First-principles data

vdW-DF-cx run on AgAuBr2 [Pccm] finished: theoretical minimum vertical gap between the valence and conduction bands = 1.92 eV
DFT-PBEsol run on LiMoO3 [R3c] finished: ΔEf = -2.10 eV atom⁻¹
DFT-r2SCAN run on MgZr6CdAl2 [Cmmm] finished: average volume per atom = 21.1 Å3/atom
r2SCAN+rVV10 run on rhombohedral KNbO3 finished: ΔEf = -2.83 eV atom⁻¹; vs experiment: KNbO3 (orthorhombic perovskite, Amm2): formation enthalpy = -1336 kJ/mol (powder, 298 K, oxide melt solution calorimetry with thermochemical cycle)